First-principles data

Compound, Symmetry, experimental value, Theory, Volume [Å³/atom]
SnSSe, P-3m1, -, MACE-MPA-0+D3(BJ) (machine-learned potential), 24.0
ZrB12, Fm-3m, "volume = 7.81 Å³/atom (140 K, diffraction)", PET-OMAD-S (machine-learned potential), 7.7
La2AgCuSb4, P-4m2, -, DFT (PBEsol), 25.1
MgZnSnO4, Imma, -, r2SCAN+D3(BJ)-ATM, 11.3
PbZnS2, R3m, -, r2SCAN meta-GGA, 24.1
PtNiSi2, Pmc21, -, DFT (PBEsol), 13.3
ordered Mg0.5Zn0.5O, Cm, -, MACE-MPA-0+D3(BJ) (machine-learned potential), 12.0
ordered SnSe0.25S1.75, P3m1, -, r2SCAN+D3(BJ), 23.5
hafnium(IV) chloride (HfCl4), P2/c, volume = 27.35 Å³/atom (diffraction), PET-OMat-S+D3(BJ) (machine-learned potential), 27.4
copper monoxide (CuO), P42/mmc, CuO (C2/c): volume = 10.13 Å³/atom (diffraction), WC, 10.8
tungsten(IV) sulfide (WS2), P63/mmc, volume = 17.68 Å³/atom (diffraction), vdW-DF, 19.9
ordered Ge0.375Sn0.375Si0.25, Cm, -, SevenNet-l3i5 (machine-learned potential), 26.7
TiTaSi4, P2/c, -, PET-OMAD-S (machine-learned potential), 14.1
TeO2, P43212, volume = 14.66 Å³/atom (diffraction), PBE+D3, 15.1
Hf3TaS3Se5, Pm, -, PBE+D3(BJ), 22.4
NbW2Mo2, Fmmm, -, MACE-MPA-0 (machine-learned potential), 16.3
Na12Au2CuAgO8, Amm2, -, DFT (PBE), 18.3
SrCa3Mg8, P3m1, -, PET-MAD-S 1.6 (machine-learned potential), 29.5
Mn2Fe3, Fmmm, -, MACE-MPA-0 (machine-learned potential), 11.2
ScInAlGaO6, R3, -, DFT (PBEsol), 10.6
rock-salt zirconium(IV) carbide, -, "volume = 12.98 Å³/atom (298 K, diffraction)", DFT (PBE), 13.0
Ca3Ag3SbP2, P-62m, -, DFT-LDA, 20.0
TiO2-II, Pbcn, TiO2 (P42/mnm): volume = 10.41 Å³/atom (diffraction), r2SCAN meta-GGA, 10.3
B8As3PSb4, I-4m2, -, MACE-MPA-0 (machine-learned potential), 15.7